## Na3La(O2)3 [P2_13, #198]
HSE06 results
theoretical lowest direct bandgap: 5.15 eV

## Zn2SnSiAs4 [I-4, #82]
r2SCANh results
theoretical lowest direct bandgap: 1.51 eV
theoretical band gap including spin-orbit coupling: 1.40 eV
mass density: 5.16 g/cc
decomposition energy ΔE_d (compound minus competing phases): 7 meV per atom

## Pr3SbSe3 [R3c, #161]
HSE06 results
remark: 4f levels left out
theoretical lowest direct bandgap: 0.92 eV
theoretical band gap including spin-orbit coupling: 0.83 eV

## BaSi [P212121]
r2SCANh results
theoretical lowest direct bandgap: 0.54 eV
theoretical band gap including spin-orbit coupling: 0.50 eV
mass density: 4.39 g/cc
decomposition energy ΔE_d (compound minus competing phases): 50 meV per atom
measured: BaSi (Cmcm): density = 4.433 g/cm³ (X-ray)

## olivine-type Ca2SiSe4
HSEsol results
theoretical lowest direct bandgap: 3.41 eV
mass density: 3.63 g/cc
decomposition energy ΔE_d (compound minus competing phases): 6 meV per atom

## KI [Pm-3m]
HSE06 results
theoretical lowest direct bandgap: 4.82 eV
measured: KI (rocksalt, Fm-3m): band gap = 6.2 eV

## Bi4Ge5BO17F [P1, #1]
r2SCANh results
theoretical lowest direct bandgap: 4.37 eV
mass density: 6.23 g/cc
decomposition energy ΔE_d (compound minus competing phases): 41 meV per atom

## HfV2MoO10 [Pc, #7]
HSE06 results
theoretical lowest direct bandgap: 3.62 eV

## NaAl3Si2F18 [P-3m1]
HSE06 results
theoretical lowest direct bandgap: 9.15 eV

## Ca4Hf3O10 [Pbca, #61]
HSE06 results
theoretical lowest direct bandgap: 6.23 eV
mass density: 6.36 g/cc
decomposition energy ΔE_d (compound minus competing phases): 11 meV per atom

## WS3 [Amm2, #38]
HSE06 results
theoretical lowest direct bandgap: 1.98 eV
theoretical band gap including spin-orbit coupling: 1.44 eV

## BaMgO2 [P3_121, #152]
HSE06 results
theoretical lowest direct bandgap: 4.88 eV
theoretical band gap including spin-orbit coupling: 4.75 eV
mass density: 4.76 g/cc
decomposition energy ΔE_d (compound minus competing phases): 43 meV per atom

## NaScTi2Se2S4 [C2/m, #12]
HSE06 results
theoretical lowest direct bandgap: 1.57 eV

## Li2ZnSi2Te2Se4 [Fdd2, #43]
r2SCANh results
theoretical lowest direct bandgap: 3.12 eV
theoretical band gap including spin-orbit coupling: 2.78 eV
mass density: 4.17 g/cc
decomposition energy ΔE_d (compound minus competing phases): 23 meV per atom

## LaYTeO6 [P2_12_12_1, #19]
HSE06 results
theoretical lowest direct bandgap: 5.22 eV

## Sr3Bi4O9 [P3]
HSE06 results
theoretical lowest direct bandgap: 3.22 eV

## Tl2GeO3 [C2/c, #15]
HSE06 results
theoretical lowest direct bandgap: 2.64 eV
theoretical band gap including spin-orbit coupling: 2.54 eV
mass density: 7.11 g/cc
decomposition energy ΔE_d (compound minus competing phases): 30 meV per atom

## K4CaUSi4O14 [P-4n2, #118]
HSE06 results
theoretical lowest direct bandgap: 4.24 eV
mass density: 3.46 g/cc
decomposition energy ΔE_d (compound minus competing phases): -13 meV per atom

## RbCl·H2O [Pmm2]
HSE06 results
theoretical lowest direct bandgap: 6.15 eV

## Na5Li(C2O4)3 [P-1, #2]
HSE06 results
theoretical lowest direct bandgap: 4.90 eV

## MgBe2F6 [C2/c, #15]
HSEsol results
theoretical lowest direct bandgap: 9.80 eV
mass density: 2.23 g/cc
decomposition energy ΔE_d (compound minus competing phases): 51 meV per atom

## K3Sr2NbO6 [Fddd, #70]
r2SCAN results
theoretical lowest direct bandgap: 4.10 eV

## ZnGa2AlGeN5 [P1]
r2SCANh results
theoretical lowest direct bandgap: 2.86 eV
mass density: 5.61 g/cc
decomposition energy ΔE_d (compound minus competing phases): 38 meV per atom

## MgZnBeTe3 [Cc]
HSE06 results
theoretical lowest direct bandgap: 3.12 eV
theoretical band gap including spin-orbit coupling: 2.77 eV

## Ti(SO4)(OH)2 [P-1, #2]
HSE06 results
theoretical lowest direct bandgap: 4.75 eV

## BaCd2BeO4 [I-42m, #121]
HSE06 results
theoretical lowest direct bandgap: 2.60 eV
theoretical band gap including spin-orbit coupling: 2.52 eV
mass density: 6.58 g/cc
decomposition energy ΔE_d (compound minus competing phases): 117 meV per atom

## Sr4WO7 [P2_1, #4]
HSE06 results
theoretical lowest direct bandgap: 4.41 eV
mass density: 5.74 g/cc
decomposition energy ΔE_d (compound minus competing phases): 30 meV per atom

## Na3BiTe3 [P2_13, #198]
HSE06 results
theoretical lowest direct bandgap: 1.93 eV

## InGaAl2Sb4 [I-42m, #121]
HSE06+D3 results
theoretical lowest direct bandgap: 1.57 eV
theoretical band gap including spin-orbit coupling: 1.09 eV
mass density: 5.16 g/cc
decomposition energy ΔE_d (compound minus competing phases): 5 meV per atom

## Ba2La2Bi3 [R-3m, #166]
r2SCAN+rVV10 results
theoretical lowest direct bandgap: 0.31 eV

## Y2Se3 [Fddd, #70]
HSE06+D3 results
theoretical lowest direct bandgap: 1.93 eV
mass density: 5.04 g/cc
measured: density = 5.13 g/cm³

## Cr2Pa2O11 [R-3m]
r2SCAN results
theoretical lowest direct bandgap: 2.58 eV